First-principles data

Ge1 Pt7 (Fm$\bar{3}$m, No. 225) by PBEsol -> shear modulus 56 GPa, Young's modulus 156 GPa
Ag1 Cu4 Zn5 (P4/mmm, No. 123), pH: 7 by a Pourbaix diagram (r2SCAN, with tabulated energies of ions and oxides) -> driving force to decompose in water at pH 7 and 0 V 0.44 eV per atom, share of its atoms other than O and H that dissolve or leave as gas at pH 7 and 0 V 50 %, volume of the solids with oxygen that it turns into at pH 7 and 0 V, over its own 0.0